First-principles data

Nb12O29 (C2/m), +0.8% biaxial strain in the (100) plane
functional: GGA-PBEsol
volume: 14.0 Å3/atom
experiment: unstrained Nb12O29 (C2/m): volume 13.96 Å³/atom (diffraction)

SnPtO4 (Cmmm), -0.75% biaxial strain in the (100) plane
functional: mBEEF
remark: doubtful: the gap is so narrow that the bands may be crossed or inverted
theoretical electronic band gap: 0.07 eV

Zr2WCo3AlGe2 (Pm)
functional: PET-OMat-S (machine-learned potential)
K0: 163 GPa

ordered MgSe0.125Te0.875 (Fmm2), +1.5% biaxial strain in the (100) plane
functional: r²SCAN+D3(BJ)
hole effective mass (harmonic mean over directions): 0.715 m0

Pd4Ag5 (Immm)
functional: HSEsol
volume: 15.7 Å3/atom

Sc4AgNi2Hg (R-3m)
functional: GGA-PBEsol
electronic density of states near the Fermi level (within about 0.2 eV): 0.745 states/eV per atom
G_VRH: 32.16 GPa
E_VRH: 87.49 GPa
second-order elastic constant C11: 149.2 GPa
second-order elastic constant C12: 84.65 GPa
second-order elastic constant C13: 79.78 GPa

CuNiO2 (I4122)
functional: HISS
theoretical electronic band gap: 0.00 eV
experiment: CuNiO2 (phase not stated): band gap 2.4 eV (sol-gel film, grain size 115 nm)

F (Fmmm)
functional: HSE06+D3
volume: 15.9 Å3/atom

ScNbN2 (P3m1)
functional: PET-OMAD-S (machine-learned potential)
heat of formation: -1.65 eV per atom

ordered CsLaTe0.5Se1.5 (P3m1), +3% biaxial strain in the (11-20) plane, other dimensions held
functional: SevenNet-0+D3(BJ) (machine-learned potential)
energy difference ΔE with respect to the unstrained lattice: 12.50 meV per atom
average in-plane stress (σxx + σyy)/2 (tensile > 0): 1.742 GPa

LaY3Co2In2 (Cm), +2% biaxial strain in the (001) plane
functional: r²SCAN
electronic density of states near the Fermi level (within about 0.2 eV): 0.602 states/eV per atom
energy difference ΔE with respect to the unstrained lattice: 6.750 meV per atom
average in-plane stress (σxx + σyy)/2 (tensile > 0): 2.183 GPa

CTe2 (Pbcn)
functional: r²SCAN+D3(BJ)
remark: doubtful
hole effective mass (harmonic mean over directions): 0.396 m0

Mg2SnHgSe4 (C2/m)
functional: PET-OMat-S+D3(BJ) (machine-learned potential)
G_VRH: 30.15 GPa
E_VRH: 77.94 GPa
Poisson's ratio (Hill): 0.292
longitudinal sound speed in the polycrystalline material: 4.050 km/s
aggregate shear-wave velocity VS: 2.193 km/s
Debye temperature (elastic): 257.6 K

Ni3AuZn (C2/c)
functional: GGA-PBEsol
volume: 12.2 Å3/atom

CoNi3Mn2 (P3m1)
functional: GGA-PBEsol
net magnetization: 0.52 μB per atom

Sc2AuS (Cmcm)
functional: r²SCAN
ρ_calc: 6.871 g/cm³
average nearest-neighbor distance: 2.622 Å
length of lattice vector a: 3.702 Å
lattice parameter b: 21.23 Å
c: 3.922 Å
avg. NN distance at the Au site (9 neighbors): 2.871 Å